crystal; space group; system; measured; method; remark; volume [Å³ per atom]
cubic HfSiO4; F-43m; -; HfSiO4 (I41/amd): volume 10.73 Å³/atom (diffraction); HSE06 hybrid DFT; -; 22.8
monoclinic Sn2ZnN; C2/m; -; -; r2SCAN meta-GGA; -; 17.9
trigonal HgGeS; P3m1; (0001) biaxial strain, ε = +2.4%; -; r²SCAN+rVV10; -; 25.5
rhombohedral Pb4SnSe2Te3; R3m; (0001) biaxial strain, ε = -4.5%; -; HSE06 hybrid DFT; -; 30.4
orthorhombic Ga3AlAsSb3; Pmm2; -; -; HISS+SOC; -; 26.9
tetragonal Ag3SbTe4; I-42m; -; -; HSE12s; -; 33.6
orthorhombic ZrSi2C3; Imm2; [010] axis strained uniaxially by -1.5%; -; vdW-DF; -; 12.7
alpha′-Ag3In; -; [111] axis strained uniaxially by +0.5%; unstrained Ag3In (Pm-3m): volume 17.79 Å³/atom (diffraction); HISS; doubtful: the k-mesh, or the interpolation on it, may be too coarse; 18.6